DFT results

NdCoSi2 (space group Cmcm) by r²SCAN -> ħω_p,a 4.7 eV, b-axis plasma energy 2.7 eV, ω_p (E ∥ c) 5.4 eV
Mg2IrAg2 (space group I4/mmm) by PBEsol+SOC -> plasma frequency 5.7 eV, Fermi-surface rms of the electron group velocity 0.83 ×10⁶ m/s, D(E_F) including both spins 0.30 per eV per atom, electron–phonon coupling constant λ 0.22, electron–phonon transport coupling constant λ_tr 0.23, phonon energy ħω where cumulative λ_tr(ω) reaches λ_tr/2 9.9 meV
TaPt2 (space group Cmcm) by PBEsol+SOC -> ħω_p,a 3.2 eV, b-axis plasma energy 4.1 eV, ω_p (E ∥ c) 4.3 eV
BaPtAs2 (space group Cmcm) by PBEsol+SOC -> plasma frequency 3.7 eV, Fermi-surface rms of the electron group velocity 0.59 ×10⁶ m/s, D(E_F) including both spins 0.33 per eV per atom, electron–phonon coupling constant λ 0.51, electron–phonon transport coupling constant λ_tr 0.50, phonon energy ħω where cumulative λ_tr(ω) reaches λ_tr/2 11 meV
C15 dysprosium dialuminide by r²SCAN -> plasma frequency 3.7 eV, Fermi-surface rms of the electron group velocity 0.38 ×10⁶ m/s, logarithmic moment ω_ln of the Eliashberg function 19 meV, root-mean-square phonon energy ħω_2 weighted by electron–phonon coupling 24 meV, Eliashberg function moment 2∫ω α²F(ω) dω 280 meV², λ-weighted median phonon energy 22 meV
CrB-type tantalum monoboride by r²SCAN -> ħω_p,a 4.4 eV, b-axis plasma energy 5.4 eV, ω_p (E ∥ c) 5.5 eV
Hf2S (dihafnium sulfide) (space group P-3m1) by PBEsol+SOC -> plasma frequency 3.2 eV, Fermi-surface rms of the electron group velocity 0.56 ×10⁶ m/s, logarithmic moment ω_ln of the Eliashberg function 15 meV, root-mean-square phonon energy ħω_2 weighted by electron–phonon coupling 20 meV, Eliashberg function moment 2∫ω α²F(ω) dω 78 meV², λ-weighted median phonon energy 15 meV
paolovite (Pd2Sn) by r²SCAN -> ħω_p,a 4.9 eV, b-axis plasma energy 5.5 eV, ω_p (E ∥ c) 4.5 eV
Pd6ScO8 (space group Fm-3m) by r²SCAN -> plasma frequency 1.5 eV, Fermi-surface rms of the electron group velocity 0.15 ×10⁶ m/s, logarithmic moment ω_ln of the Eliashberg function 14 meV, root-mean-square phonon energy ħω_2 weighted by electron–phonon coupling 29 meV, Eliashberg function moment 2∫ω α²F(ω) dω 110 meV², λ-weighted median phonon energy 13 meV
Hf6NiGa2 (space group P-62m) by PBEsol+SOC -> plasma frequency 3.8 eV, Fermi-surface rms of the electron group velocity 0.34 ×10⁶ m/s, D(E_F) including both spins 0.90 per eV per atom, electron–phonon coupling constant λ 0.77, electron–phonon transport coupling constant λ_tr 1.14, phonon energy ħω where cumulative λ_tr(ω) reaches λ_tr/2 7.9 meV
ordered SrMg0.5Zn3.5 (space group P-4m2) by r²SCAN -> ħω_p,a 6.2 eV, ω_p (E ∥ c) 5.1 eV
CaMg2Au4 (space group I4/mmm) by PBEsol+SOC -> plasma frequency 5.1 eV, Fermi-surface rms of the electron group velocity 0.78 ×10⁶ m/s, D(E_F) including both spins 0.31 per eV per atom, electron–phonon coupling constant λ 0.24, electron–phonon transport coupling constant λ_tr 0.25, phonon energy ħω where cumulative λ_tr(ω) reaches λ_tr/2 8.1 meV
LaCuSn (space group P63/mmc) by r²SCAN -> ħω_p,a 2.3 eV, ω_p (E ∥ c) 1.2 eV
ZrSi2-type hafnium disilicide by r²SCAN -> plasma frequency 4.0 eV, Fermi-surface rms of the electron group velocity 0.67 ×10⁶ m/s, logarithmic moment ω_ln of the Eliashberg function 24 meV, root-mean-square phonon energy ħω_2 weighted by electron–phonon coupling 30 meV, Eliashberg function moment 2∫ω α²F(ω) dω 230 meV², λ-weighted median phonon energy 26 meV [measured: plasma energy = 1.5 eV (Drude parameters from optical data collated by Nava et al.)]
Y4Ru3Zn (space group P4/mmm) by r²SCAN -> plasma frequency 4.4 eV, Fermi-surface rms of the electron group velocity 0.54 ×10⁶ m/s, D(E_F) including both spins 0.52 per eV per atom, electron–phonon coupling constant λ 0.23, electron–phonon transport coupling constant λ_tr 0.23, phonon energy ħω where cumulative λ_tr(ω) reaches λ_tr/2 14 meV
Pt2RhSn (space group P4/mmm) by PBEsol+SOC -> ħω_p,a 3.1 eV, ω_p (E ∥ c) 3.8 eV
Ta2Te (space group P4/nmm) by PBEsol+SOC -> plasma frequency 2.5 eV, Fermi-surface rms of the electron group velocity 0.25 ×10⁶ m/s, D(E_F) including both spins 0.79 per eV per atom, electron–phonon coupling constant λ 0.63, electron–phonon transport coupling constant λ_tr 0.64, phonon energy ħω where cumulative λ_tr(ω) reaches λ_tr/2 13 meV
Fe5Ir (space group Cmmm) by PBEsol -> majority-spin plasma energy 4.2 eV, N(E_F) for majority spin 0.64 per eV per atom, majority-spin electron–phonon coupling constant λ 0.28, λ_tr (majority spin) 0.31, plasma frequency of the minority-spin carriers 3.6 eV, minority-spin density of states at the Fermi level 0.35 per eV per atom
La2NiSb4 (space group P-4m2) by r²SCAN -> ħω_p,a 4.3 eV, ω_p (E ∥ c) 1.1 eV
Zr3NiO (space group Cmcm) by r²SCAN -> plasma frequency 3.3 eV, Fermi-surface rms of the electron group velocity 0.33 ×10⁶ m/s, logarithmic moment ω_ln of the Eliashberg function 14 meV, root-mean-square phonon energy ħω_2 weighted by electron–phonon coupling 20 meV, Eliashberg function moment 2∫ω α²F(ω) dω 250 meV², λ-weighted median phonon energy 17 meV
NiAs-type IrSn by r²SCAN -> ħω_p,a 7.0 eV, ω_p (E ∥ c) 5.3 eV
RhGe4 (space group P3121) by r²SCAN -> ħω_p,a 2.0 eV, ω_p (E ∥ c) 3.0 eV
Ti3Al2O (space group P4132) by r²SCAN -> plasma frequency 1.6 eV, Fermi-surface rms of the electron group velocity 0.17 ×10⁶ m/s, logarithmic moment ω_ln of the Eliashberg function 31 meV, root-mean-square phonon energy ħω_2 weighted by electron–phonon coupling 34 meV, Eliashberg function moment 2∫ω α²F(ω) dω 380 meV², λ-weighted median phonon energy 30 meV
La3V2N6 (space group I4/mmm) by r²SCAN -> plasma frequency 2.6 eV, Fermi-surface rms of the electron group velocity 0.33 ×10⁶ m/s, logarithmic moment ω_ln of the Eliashberg function 29 meV, root-mean-square phonon energy ħω_2 weighted by electron–phonon coupling 40 meV, Eliashberg function moment 2∫ω α²F(ω) dω 810 meV², λ-weighted median phonon energy 32 meV